Q: What does vdW-DF2 give for the Ba-Mg-Ga compound BaMgGa3 (I-4m2, tetragonal)?
A: The density of states within about 0.2 eV of the Fermi energy is 0.415 states/eV per atom.

Task: estimate the PBEsol result for the Nb-Pd-Cu compound NbPd2Cu (P4/mmm, tetragonal).
Answer: min. optical phonon freq. at Γ (imag. as negative) 112.2 cm⁻¹

Task: estimate the PBEsol result for the Nb-W compound Nb2W5 (R-3m, rhombohedral).
Answer: cell volume per atom 16 A^3/atom

Task: estimate the r2SCAN result for GeSi5 (Imm2, orthorhombic) (-2.25% uniaxial strain along [010], other dimensions held).
Answer: mean NN distance 2.336 angstrom, shortest bond length from Ge to its first coordination sphere 2.377 angstrom and longest Ge bond length in the first coordination shell 2.382 angstrom

Q: What does PBEsol give for the Hf-Zr-Pt-In compound HfZr2Pt3In3 (Amm2, orthorhombic)?
A: The calculated energy band gap is 0.0 eV.

Q: What does MACE-MPA-0 (machine-learned potential) give for the cadmium mercury sulfide Cd2Hg3S5 (R3m, rhombohedral) (remark: without LO-TO splitting)?
A: The ω_max(Γ) is 268 cm⁻¹.

Experimentally, SiO2 (P42/mnm) has an optical gap of 8.75 eV (single crystal, 290 K, optical absorption threshold).
Q: What does HISS give for SiO2 (P21/c, monoclinic)?
A: The calculated direct gap E_g,dir is 8.566 eV.

Task: estimate the r2SCAN+D3(BJ) result for KB2NbO6 (R-3) (remark: doubtful).
Answer: hole effective mass m_h* harmonically averaged over directions 3.547 m0

Q: What does SCAN+rVV10 give for the Cr-Rh compound CrRh2 (P63/mmc, hexagonal)?
A: The density of states within about 0.2 eV of the Fermi energy is 0.718 states/eV per atom.

Q: What does r2SCAN+rVV10 give for the lanthanum cobalt silicide LaCoSi (I41md, tetragonal)?
A: The density of states within about 0.2 eV of the Fermi energy is 0.747 states/eV per atom.

Q: What does MACE-MPA-0 (machine-learned potential) give for the titanium nitride Ti3N (P6322, hexagonal)?
A: The formation energy per atom is -1.0 eV per atom.

Task: estimate the HSE06 result for the Ba-Zn compound BaZn (R-3m, rhombohedral) (remark: doubtful: it includes the strain energy of another functional's geometry).
Answer: energy relative to the CsCl-type phase -34.74 meV/atom